BaTe4O9 (C2/c) was studied in LDA, where its calculated E_g^dir equals 3.07 eV. Within r2SCANh, pyrochlore Y2Ti2O7 (Fd-3m, No. 227) is found to have a calculated E_g^dir of 4.22 eV. Within r2SCAN0, UO2 (Fm-3m) is found to have a calculated E_g^dir of 3.75 eV. In the lab, UO2 (Fm-3m) shows a band gap of 2.0 eV (fluorite). Within r2SCANh, layered LiCoO2 is found to have a calculated E_g^dir of 3.50 eV. Within HSEsol, altaite (PbTe) is found to have a calculated E_g^dir of 1.03 eV. As measured, PbTe (Fm-3m) has a smallest direct gap of 0.32 eV (rocksalt, 300 K, direct). AgAlTe2 (I-42d, No. 122) was studied in PBEsol, where its calculated E_g^dir equals 1.10 eV. When AgAlTe2 (I-42d) is measured, the band gap is 2.35 eV. β-SrCN2 was studied in HSE06, where its calculated E_g^dir equals 5.33 eV. LiCaAlF6 (LiCAF) was studied in r2SCANh, where its calculated E_g^dir equals 9.96 eV. In experiments on LiCaAlF6 (P-31c), the band gap is 12.65 eV (single crystal, synchrotron VUV reflection and luminescence excitation spectra). Within PBE0, LiAlO2 (P41212, No. 92) is found to have a calculated E_g^dir of 7.28 eV. Within an optimally tuned hybrid with spin-orbit coupling, orthorhombic CsPbBr3 (r2SCAN+rVV10 optimized structure) is found to have a calculated E_g^dir of 2.37 eV. Within evGW0, ZrSeS (P3m1) (on the r2SCAN+rVV10 structure) is found to have a calculated E_g^dir of 2.39 eV. Rb2CuVS4 (Fddd, No. 70) (r2SCAN+rVV10 optimized structure) was studied in B3LYP, where its calculated E_g^dir equals 2.96 eV.